{"formula": "NiRh₅", "sg": "P4/mmm, no. 123", "xc": "AM05", "volume [Å³ per atom]": 13}
{"formula": "InYH₆", "sg": "R3̄m, no. 166", "xc": "HSE06 hybrid DFT", "density of states within about 0.2 eV of the Fermi level [states/eV per atom]": 0.080}
{"formula": "scheelite SrWO4", "sg": "I41/a", "xc": "DFT-LDA", "volume [Å³ per atom]": 14}
{"formula": "ZrScSi₂As₂", "sg": "P4mm, no. 99", "xc": "r2SCAN meta-GGA", "remark": "without LO-TO splitting", "top optical phonon [cm⁻¹]": 276}
{"formula": "NiCuSb", "sg": "F4̄3m, no. 216", "xc": "DFT-LDA", "volume [Å³ per atom]": 15}
{"formula": "Mn2Fe3", "sg": "C2/m", "xc": "MACE-MPA-0 (machine-learned potential)", "bulk modulus [GPa]": 103, "experimental value": "Mn2Fe3 (alloy, Fm-3m): bulk modulus 123 GPa (293 K, ultrasonic pulse-echo overlap)"}
{"formula": "SC16 GaAs", "sg": "Pa3̄, no. 205", "case": "biaxial ε_∥ = +1.5%, (111) plane", "xc": "r2SCAN meta-GGA", "remark": "doubtful: differences from other cells or methods may come from unequal k-meshes, smearings or other settings", "lowest optical phonon at the zone centre (negative if imaginary) [cm⁻¹]": 70.61}
{"formula": "Ba2AgCu2", "sg": "R-3m", "xc": "DFT (PBEsol)", "energy of formation [eV per atom]": 0.0}
{"formula": "Ni₃Ti", "sg": "Fmmm, no. 69", "xc": "r2SCAN meta-GGA", "lattice constant a [Å]": 5.033, "lattice constant b [Å]": 5.034, "lattice constant c [Å]": 7.234, "density [g/cm³]": 8.117, "mean distance to the nearest neighbour [Å]": 2.516, "mean distance from Ti to its 12 nearest neighbours [Å]": 2.530}
{"formula": "V₂LaSi₂C", "sg": "P4/mmm, no. 123", "case": "at the lattice parameters of LaMo₂Si₂C", "xc": "HSE06 hybrid DFT", "theoretical band gap [eV]": 0.0}
{"formula": "AlBN₂", "sg": "P3m1, no. 156", "case": "biaxial ε_∥ = -1%, (0001) plane", "xc": "DFT (PBEsol)", "volume [Å³ per atom]": 8}
{"formula": "Ga₃CuP₂S₂", "sg": "P4̄m2, no. 115", "xc": "DFT (PBEsol)", "elastic Debye temperature [K]": 395.2}
{"formula": "CaMnRhAs2", "sg": "F222", "xc": "optB86b-vdW", "density of states within about 0.4 eV of the Fermi level [states/eV per atom]": 0.606}
{"formula": "SrN₆", "sg": "Fddd, no. 70", "xc": "HSE06+BSE", "binding energy of the lowest direct exciton [eV]": 2.158, "refractive index at 589 nm with excitons": 1.790}
{"formula": "MgCs₂H₄", "sg": "I4/mmm, no. 139", "case": "+1.6% axial strain in the [100] direction", "xc": "AM05", "lowest optical phonon at the zone centre (negative if imaginary) [cm⁻¹]": 59.60}
{"formula": "SnPtMg₂", "sg": "P4/mmm, no. 123", "xc": "PET-MAD-S 1.6 (machine-learned potential)", "volume [Å³ per atom]": 19}
{"formula": "ZnBe₃Te₄", "sg": "P4̄3m, no. 215", "xc": "r2SCAN meta-GGA", "energy of mixing from ZnTe and BeTe in the F-43m structure [meV/atom]": 16.83}
{"formula": "RuSi", "sg": "R-3m", "xc": "SCAN+rVV10", "volume [Å³ per atom]": 12}
{"formula": "AlScGe2O7", "sg": "C2", "xc": "HSE06 hybrid DFT", "theoretical band gap [eV]": 5.9}
{"formula": "LiZn2AlO4", "sg": "I-42m", "xc": "DFT-LDA", "theoretical band gap [eV]": 2.6}
{"formula": "VTaN₂", "sg": "P321, no. 150", "xc": "DFT (PBEsol)", "resistivity at 300 K [μΩ cm]": 23}
{"formula": "Al2NP", "sg": "P3m1", "xc": "vdW-DF3-opt1", "lowest optical phonon at the zone centre (negative if imaginary) [cm⁻¹]": 146.4}
{"formula": "Al₂B₃N₄Sb", "sg": "Imm2, no. 44", "xc": "DFT (PBEsol)", "volume [Å³ per atom]": 11}
{"formula": "Au₂MgSc", "sg": "P4/mmm, no. 123", "xc": "r2SCAN+SOC", "energy of formation [eV per atom]": -0.8}